{"formula": "SiGeAsP", "case": "sheet", "xc": "PET-OMat-S (machine-learned potential)", "mixing energy relative to isostructural Ge2AsP and Si2AsP sheets [meV atom⁻¹]": 5.858}
{"formula": "orthorhombic SrCaH4", "sg": "No. 26", "case": "(0 1 0) face, 6.9 Å thick layer", "xc": "DFT-PBEsol", "E_vac − E_CBM [eV]": 1.21}
{"formula": "SnGeSiN4", "sg": "P21/m", "case": "(010) surface, 4.7 Å film", "xc": "r2SCAN+D3(BJ)", "VBM depth below vacuum [eV]": 5.98}
{"formula": "NaLiI6O16", "sg": "P-4", "xc": "SevenNet-0 (machine-learned potential)", "elastic stiffness c44 [GPa]": 5.35, "ω_max(Γ) of the simulation cell [1/cm]": 776.4, "ν (Hill average)": 0.351}
{"formula": "zincite (zinc oxide)", "case": "(10-10) face, 8.4 Å thick layer", "lab value": "bulk ZnO (P63mc): band gap = 3.2 eV (bulk)", "xc": "DFT-PBE", "calculated E_g [eV]": 1.03}
{"formula": "HfNb2", "sg": "P-3m1", "xc": "PET-OMAD-S (machine-learned potential)", "elastic stiffness c44 [GPa]": 26.41}
{"formula": "zirconium monosilicide", "case": "(010) film, approx. thickness 10 Å, Pd instead of the outermost Zr", "xc": "DFT-PBE", "average nearest-neighbour interatomic distance [Å]": 2.523, "out-of-plane distance between the outermost atoms [Å]": 7.660, "nearest-neighbour separation between a substitutional atom and the host film [Å]": 2.411}
{"formula": "Ti2CGe MAX phase", "sg": "No. 194", "xc": "LAK", "mean density of states in a window of roughly ±0.4 eV centred on E_F [states/eV per atom]": 0.384}
{"formula": "monoclinic Hf3ZrS4Se4", "sg": "No. 6", "xc": "PBE+D3(BJ)", "CBM effective mass [m_e]": 0.44}
{"formula": "trigonal MgCdTe2", "sg": "No. 156", "case": "(11-20) face, 4.6 Å thick layer", "xc": "DFT (LDA)", "VBM depth below vacuum [eV]": 5.93}
{"formula": "trigonal Mg2SnS3", "sg": "No. 164", "case": "(10-10) face, 9.8 Å thick layer", "xc": "DFT-r2SCAN", "average nearest-neighbour interatomic distance [Å]": 2.484, "geometric slab thickness excluding atomic radii [Å]": 8.995, "closest atom–atom distance [Å]": 2.309}
{"formula": "ZrTiO4", "sg": "Pmn21", "case": "(100) surface, 7.8 Å film", "xc": "DFT-PBEsol", "E_vac − E_CBM [eV]": 3.52}
{"formula": "trigonal InGaN2", "sg": "No. 156", "case": "(11-20) face, 8.4 Å thick layer", "xc": "vdW-DF2", "E_vac − E_CBM [eV]": 4.92}
{"formula": "tetragonal MgHgS2", "sg": "No. 115", "case": "substitutional gold impurity at the mercury site (Au_Hg), substitution level 1/8", "xc": "DFT-PBE", "lattice constant a [Å]": 4.132, "lattice parameter c [Å]": 5.775, "doped-site bond distance d_avg, averaged over the 4 nearest neighbours [Å]": 2.506, "change in cell volume per atom [%]": -0.870}
{"formula": "skippenite (Bi2Se2Te)", "case": "sheet, 3-layer-thick film", "xc": "PBE+D3(BJ)", "VBM depth below vacuum [eV]": 5.43}
{"formula": "orthorhombic Cd2ZnSeTe2", "sg": "No. 44", "case": "(0 1 0) face, 10.9 Å thick layer", "xc": "DFT-PBEsol", "remark": "doubtful: it includes the strain energy of another functional's geometry", "surface formation energy [J/m^2]": 0.32}
{"formula": "HfNi3", "sg": "P63/mmc", "case": "Ta substituting for Hf, 1 in 6", "xc": "DFT-PBE", "lattice constant a [Å]": 5.247, "lattice parameter c [Å]": 4.302, "doped-site bond distance d_avg, averaged over the 12 nearest neighbours [Å]": 2.620, "change in cell volume per atom [%]": -0.816}
{"formula": "B1 yttrium monoselenide", "lab value": "volume = 23.19 Å³/atom (diffraction)", "xc": "DFT-r2SCAN", "average volume per atom [A^3/atom]": 23.8}
{"formula": "Sr2TiSnO6", "sg": "I4/m", "case": "(100) surface, 11.2 Å film", "xc": "PET-OMat-S+D3(BJ) (machine-learned potential)", "surface formation energy [J/m^2]": 1.28}
{"formula": "NiCu3", "sg": "R-3m", "case": "(11-20) surface, 4.9 Å film", "xc": "DFT-r2SCAN", "E_vac − E_F [eV]": 4.40}
{"formula": "Bi3SbSe3Te3", "case": "substitutional tin impurity at the bismuth site (Sn_Bi) (site 1 of 3) in a sheet, substitution level 1/6", "xc": "DFT-PBE", "remark": "doubtful: it includes the strain energy of another functional's geometry", "energy of substitution [eV]": 0.24}
{"formula": "Pt4SSe7", "case": "substitutional vanadium impurity at the platinum site (site 1 of 3) in a sheet, substitution level 1/8", "xc": "DFT-PBEsol", "remark": "doubtful", "E_vac − E_CBM [eV]": 4.59}
{"formula": "Hf3Zr2S9Se", "sg": "Cm", "case": "sheet, 1 layer", "xc": "r2SCAN+D3(BJ)", "E_f [eV atom⁻¹]": -1.77}
{"formula": "trigonal Zn6SeS2Te3", "sg": "No. 157", "xc": "DFT-PBEsol", "directionally averaged hole effective mass (harmonic mean) [m_e]": 0.220, "shear modulus (VRH average) [GPa]": 26.40, "Young's modulus (Voigt–Reuss–Hill average) [GPa]": 68.86, "ω_max(Γ) of the simulation cell [1/cm]": 301.3, "mixing energy relative to Zn2SeTe and Zn2STe in the P3m1 structure [meV atom⁻¹]": -1.473}